DFT results

formula	symmetry	case	theory	remark	result	expt.
Mg-Ag-Ga compound Mg₃Ag₂Ga₉	No. 12	-	DFT-PBEsol	-	ΔH_f -0.11 eV atom⁻¹	-
orthorhombic platinum silicide	-	silver substituting for platinum, site fraction 1/16	MACE-MPA-0 (machine-learned potential)	-	substitutional energy 2.39 eV	-
Co-Pd-Al compound CoPd₄Al₅	No. 123	(101) slab, film 8.7 angstroms in thickness	HSE12s	-	calculated band gap E_g 0.00 eV	-
Mg3Zn2	Immm	-	DFT (LDA)	-	DOS within ~0.2 eV of E_F 0.308 states/eV per atom; G_Hill 30.91 GPa; polycrystalline Young's modulus (Hill) 78.23 GPa; isotropic Poisson ratio (VRH) 0.266; polycrystalline P-wave velocity 5.091 km s⁻¹; speed of sound (shear waves, polycrystal) 2.877 km s⁻¹	-
strontium lanthanum rhodium antimonide Sr₂LaRh₄Sb₃	No. 21	ruthenium substituting for rhodium (site 1 of 3), site fraction 1/12	DFT-HSE06	-	DOS within ~0.4 eV of E_F 0.430 states/eV per atom	-
ordered W₀.₅Mo₀.₅S₀.₅Se₁.₅	No. 160	-	r²SCAN+D3(BJ)	-	lattice constant a 3.268 Å; cell length c 38.52 Å	-
Sc-Ag-In compound Sc₃AgIn₂	No. 164	gold substituting for silver, site fraction 1/6	DFT-HSE06	-	substitutional energy -0.93 eV	-
CsKOs2F12	R-3m	-	r²SCANh	-	maximum local spin moment 2.336 μ_B; median optical transition energy 10.76 eV	-
hexagonal sodium phosphide	-	-	DFT-r2SCAN	-	volume 22.9 Å³/atom	volume 23.32 Å³/atom (165 K, diffraction)
iridium platinum germanide IrPtGe₂	No. 11	neutral missing germanium atom (6-fold site), pure-element reservoirs, 32-atom supercell	vdW-DF2	doubtful: it includes the strain energy of another functional's geometry	E_f 0.91 eV	-
scandium telluride Sc₃Te₄	No. 65	neutral missing scandium atom (site 2 of 2), Sc-rich limit, 28-atom supercell	DFT-PBEsol	-	E_f 2.00 eV	-
Ga6AsSb5	C2	Zn substituting for Ga (next to 4 Sb), 1 in 24	DFT-HSE06	-	calculated largest energy gap near the Fermi level 0.774 eV; calculated ε(lowest unoccupied) − ε(highest occupied) 0.000 eV	-
La₈As₄PSe₃	No. 166	potassium substituting for lanthanum (next to 3 As and 3 Se), site fraction 1/16	r²SCAN+D3(BJ)-ATM+SOC	-	DOS within ~0.4 eV of E_F 0.282 states/eV per atom	-
TaMoS₃Te	No. 6	neutral missing sulfur atom (site 6 of 6), pure-element reservoirs, 24-atom supercell	r²SCAN+rVV10	-	E_f 3.31 eV	-
Cr2FeAl	F-43m	-	WC	doubtful: it includes the strain energy of another functional's geometry	ΔH_f -0.04 eV atom⁻¹	-
Y-Rh-Ga compound Y₂RhGa₃	No. 194	-	DFT-PBEsol	-	bulk elastic modulus 105 GPa	-